GGA-PBE predicts that K6ZnTe4 (space group P63mc) (+2% biaxial strain in the (0001) plane, other dimensions held) has a calculated band gap of 1.52 eV.
Experimentally, Ta2O5 (phase not stated) at ambient pressure has a band gap of 4.0 eV. HSE06@PBE gives Ta2O5 (space group Pmmn) (at 3 GPa) a calculated band gap of 3.97 eV.
HSE gives Mg4Bi2O9 (space group P-3c1) a calculated band gap of 2.55 eV.
In experiments on Sn3N4 (Fd-3m) at ambient pressure, the band gap is 1.6 eV (powder, soft X-ray absorption and emission spectroscopy). r²SCAN predicts that spinel Sn3N4 (at 9 GPa) has a calculated band gap of 1.37 eV.
TPSS gives TaVSe5 (space group I4mm) (at 4.5 GPa) a calculated band gap of 0.00 eV.
Experiment gives KLuS2 (R-3m) an optical gap of 4.03 eV (at room temperature, by photoluminescence excitation, on Eu-doped single-crystalline platelets). PBE0@PBE gives KLuS2 (space group R-3m) a calculated band gap of 4.14 eV.
HSE06@PBE gives a two-dimensional structure of GeS a calculated band gap of 2.36 eV.
PW91 predicts that PtNF (space group P3m1) (at 2 GPa) has a calculated band gap of 0.51 eV.
As measured, Ga2AlN3 (alloy, P63mc) has a band gap of 4.09 eV (film, photoluminescence peak). HSE06@PBE gives Ga2AlN3 (space group P3m1) a calculated band gap of 3.99 eV.
HSE06@PBE gives MgCdZn2O4 (space group P3m1) (+2% uniaxial strain along [11-20], other dimensions held) a calculated band gap of 1.90 eV.
GGA-PBEsol predicts that ZrW2Mo (space group P2/m) (at 20 GPa) has a calculated band gap of 0.00 eV.
GGA-PBE gives a sheet of NiBr2 (+1% uniaxial strain in its plane, at right angles to a shortest lattice vector) a calculated band gap of 0.87 eV.
GGA-PBE gives Bi2AsPO8 (space group C2) a calculated band gap of 3.38 eV.
GGA-PBE gives Pb2SnTiS6 (space group Amm2) (at 4 GPa) a calculated band gap of 0.00 eV.
As measured, Se (P3121) at ambient pressure has a band gap of 1.8 eV (298 K). HSE06@PBE gives trigonal Se (at 1.5 GPa) a calculated band gap of 0.82 eV.
In experiments on unstrained Li3VO4 (Pmn21), the optical gap is 3.87 eV (single crystal, UV-visible transmission edge). LDA gives betaII-Li3VO4 (-0.75% biaxial strain in the (001) plane) a calculated band gap of 3.96 eV.
PBEsol0 predicts that Pb3WO5BrCl (space group Cmcm) (-1% biaxial strain in the (010) plane) has a calculated band gap of 4.01 eV.
rev-vdW-DF2 gives CuFeI4 (space group Cm) a calculated band gap of 0.00 eV.
GFN1-xTB (tight binding) predicts that GeSi3 (space group Fmm2) (-1% biaxial strain in the (100) plane) (remark: doubtful: the gap is so narrow that the bands may be crossed or inverted) has a calculated band gap of 0.04 eV.
As measured, unstrained PbS0.5Se0.5 (alloy, Fm-3m) has a band gap of 0.33 eV (300 K). HSE predicts that Pb2SSe (space group P4/nmm) (+1.5% shear strain between [100] and [001]) has a calculated band gap of 0.81 eV.
r²SCAN gives WMoN2 (space group Cm) a calculated band gap of 0.00 eV.
Experiment gives unstrained BaTiO3 (tetragonal, P4mm) a band gap of 3.2 eV (approximate). GGA-PBE predicts that tetragonal BaTiO3 (+1% uniaxial strain along [100], other dimensions held) has a calculated band gap of 1.81 eV.
As measured, unstrained Cu6Sn5 (C2/c) has a band gap of 0 eV (metallic, no gap). LDA gives Cu6Sn5 (space group C2/c) (-1.5% biaxial strain in the (001) plane) a calculated band gap of 0.00 eV.
PBEsol+U predicts that GdPtHgMg (space group F-43m) (at 1.5 GPa) has a calculated band gap of 0.00 eV.
In experiments on unstrained MgGeO3 (Pbca), the optical gap is 5.68 eV (polycrystal, 295 K, diffuse reflectance). HSE predicts that MgGeO3 (space group Cm) (+4.5% shear strain between [010] and [100]) has a calculated band gap of 1.56 eV.
r²SCAN gives RbAgIn2Br8 (space group P-1) a calculated band gap of 1.28 eV.
r²SCAN gives Ge2CO2 (space group I-4m2) a calculated band gap of 1.90 eV.
HSE predicts that cubic perovskite LiBaH3 has a calculated band gap of 3.16 eV.
Experimentally, Ba0.5Sr0.5TiO3 (alloy, Pm-3m) has an optical gap of 3.96 eV (film). HSE predicts that BaSrTi2O6 (space group Pmm2) (+1.6% uniaxial strain along [001]) has a calculated band gap of 3.55 eV.
r²SCAN gives TaAlN (space group P4/nmm) a calculated band gap of 0.00 eV.
HSE06@PBE predicts that Mg2SnSiN4 (space group I-4) (+4.5% biaxial strain in the (001) plane, other dimensions held) has a calculated band gap of 2.79 eV.
AM05 predicts that In2GaAlN4 (space group P2_1) (+3% shear strain between [100] and [010]) has a calculated band gap of 0.84 eV.